Calculated properties

Crystal  Space group  Case  Functional  Remark  Result  experiment
CsCl-type TlY  Pm-3m  -  LDA  -  atomic volume 25.2 Å^3/atom  volume 26.39 Å³/atom (diffraction)
AgIn4LaMg  No. 123  -  LDA  -  atomic volume 23.6 Å^3/atom  -
C4NbSi2W  No. 156  -  MS-PBEl  -  formation energy 0.17 eV per atom  -
half-Heusler yttrium platinum antimonide  -  ε_[111] = -2.25%, uniaxial  HSE06  -  computed E_gap 0.71 eV  unstrained YPtSb (F-43m): band gap 0.16 eV (high-temperature resistivity)
Sc3Ir2Ag  Cmmm  -  MACE-MPA-0 (machine-learned potential)  without LO-TO splitting  top zone-centre optical mode 241 cm⁻¹  -
α-tin  -  (110) in-plane biaxial strain of +1%  LDA  -  near-Fermi-level density of states (DOS, window half-width ≈ 0.2 eV) 0.063 states/eV per atom; strain-induced change in total energy 1.734 meV per atom; mean biaxial stress (tension positive) 0.809 GPa  -
WSb2  I4/mcm  -  PBEsol  -  near-Fermi-level density of states (DOS, window half-width ≈ 0.4 eV) 0.631 states/eV per atom; frequency of the highest optical mode at Γ in the computed cell 189.9 cm⁻¹  -
In3PSb2  No. 156  -  PET-MAD-S 1.6 (machine-learned potential)  -  formation energy -0.23 eV per atom  -